ScZnAlO4 (Imma), on the lattice of ScZnGaO4; DD-PBE0; calculated band gap: 5.88 eV
monoclinic Zn2GaAl (C2/m, No. 12); LDA; calculated band gap: 0.00 eV
tetragonal V4WAl (P4/mmm, No. 123); HSE06; calculated band gap: 0.00 eV
LiAgB2Se4 (I-4); DD-r²SCANH; calculated band gap: 3.10 eV
rhombohedral GeSc2Te4 (R3m, No. 160); rVV10; calculated band gap: 0.00 eV
Hf2IrCo3 (R-3m); HSE06; calculated band gap: 0.00 eV
cubic Ba2CrSbO6 (Fm-3m, No. 225), +1.5% isotropic strain within the (111) plane; r2SCAN; calculated band gap: 0.97 eV
tetragonal GaAl5P6 (P-4m2, No. 115), under 1 GPa pressure; PBEsol; calculated band gap: 1.41 eV
tetragonal TiZr4 (I4/m, No. 87); PBEsol; calculated band gap: 0.00 eV
tetragonal Sn5S4Se (I4/mmm, No. 139); HSE06 (remark: doubtful: the gap is so narrow that the bands may be crossed or inverted); calculated band gap: 0.04 eV [measured: SnS0.8Se0.2 (alloy, orthorhombic, Pnma): smallest direct gap = 1.2 eV (film, UV-Vis transmission)]
trigonal Hg5ZnSe2Te4 (P3m1, No. 156), fixed Cd5ZnSe2Te4 cell; r2SCAN; calculated band gap: 0.00 eV
rhombohedral GdYIr3Ga (R3m, No. 160), under 8 GPa pressure; r²SCAN+SOC; calculated band gap: 0.00 eV
orthorhombic GeTe2 (Fdd2, No. 43), -1.5% isotropic strain within the (001) plane; HSE06; calculated band gap: 1.32 eV [measured: GeTe2 (phase not stated): optical gap = 0.82 eV (film, annealed at 100 °C, partly crystallised, Tauc plot)]
rhombohedral TiO3 (R-3m, No. 166); PBEsol; calculated band gap: 0.00 eV
trigonal PtPbBiO6 (P312, No. 149); vdW-DF3-opt2; calculated band gap: 0.00 eV
trigonal SrIr2P2 (P3_221, No. 154); HSE06; calculated band gap: 0.68 eV
tetragonal Ag2CdSiS4 (I-42m, No. 121); HSE06; calculated band gap: 2.09 eV [measured: Ag2CdSiS4 (Pmn21): band gap = 2.56 eV (powder, diffuse reflectance)]
trigonal BaHfV2O8 (P-3m1, No. 164), +2% biaxial (10-10) strain at constant perpendicular cell length; HSE06; calculated band gap: 4.52 eV
wurtzite MgTe (P63mc); M06-HF; calculated band gap: 7.51 eV [measured: band gap = 3.49 eV (β, wurtzite, direct)]
ilmenite-type CdSnO3; PBEsol; calculated band gap: 1.08 eV [measured: band gap = 3.07 eV (ilmenite)]
hexagonal Ir2Cu3Al3 (P-62m, No. 189); HSE12s; calculated band gap: 0.00 eV
spinel ZnGa2O4 (Fd-3m), -1.5% uniaxial strain along [111], other dimensions held; LC-ωPBE; calculated band gap: 9.99 eV
monoclinic K2GeBr4 (C2/m, No. 12), +0.5% isotropic strain within the (001) plane; HSE06; calculated band gap: 3.11 eV
tetragonal ScIrGa5 (P4/mmm, No. 123); PBEsol; calculated band gap: 0.00 eV
rhombohedral KNdSe2 (R-3m, No. 166); HSE06; calculated band gap: 2.67 eV
monoclinic PS2 (C2, No. 5); DSH; calculated band gap: 3.06 eV
orthorhombic Ga2Sb4N3As3 (Pmm2, No. 25); HSE06; calculated band gap: 0.00 eV
ZnTe (F-43m), +1.2% uniaxial strain along [110]; RS-DDH; calculated band gap: 1.97 eV [measured: unstrained ZnTe (F-43m): band gap = 2.39 eV (2 K)]
orthorhombic Al3PAsSb (C222, No. 21); HSE06; calculated band gap: 1.56 eV
orthorhombic In3AlAs2Sb2 (Fmm2, No. 42); MGGAC; calculated band gap: 1.02 eV
cubic Nb3Co (Fm-3m, No. 225); HISS; calculated band gap: 0.00 eV
rhombohedral ZnCd3Te4 (R3m, No. 160); HSE06; calculated band gap: 1.57 eV